Simulation summary

Within r2SCAN+U fit to orders, orthorhombic Co1 Mn1 O2 (Pmn2$_{1}$) (transition: Néel) is found to have a Weiss constant from a fit to ordered spin states of -637 K.

tetragonal In2 Mg1 Se4 (P$\bar{4}$2m) was studied in an optimally tuned hybrid with spin-orbit coupling, where its calculated energy band gap equals 2.4 eV.

triclinic O11 P2 V4 (P$\bar{1}$) was studied in r2SCAN+rVV10, where its calculated smallest direct gap equals 0.52 eV.

Within r2SCAN+rVV10, CoF3 (Fd-3m) is found to have a mean atomic volume of 16 Å^3/atom. Experimentally, CoF3 (R-3c) has a volume of 12.09 Å³/atom (diffraction).

Within r2SCAN+U, orthorhombic Ac1 Ce3 F8 Te2 (Pmc2$_{1}$) is found to have a shear modulus of 40 GPa and an E-modulus of 104 GPa.

Within a test of r2SCAN+U's magnetic order (no splitting calculated), orthorhombic Cs1 F6 Fe1 Mn1 (Imma) is found to have an average altermagnetic spin splitting (HSE06) of 0.000 eV.

Within r2SCAN+rVV10, orthorhombic Cl5 H1 K2 V2 (Amm2) is found to have a net magnetization of 0.0 μB per atom.

Within r2SCAN+rVV10, monoclinic Au3 Bi1 Br2 O2 (C2/m) is found to have a mean atomic volume of 21 Å^3/atom.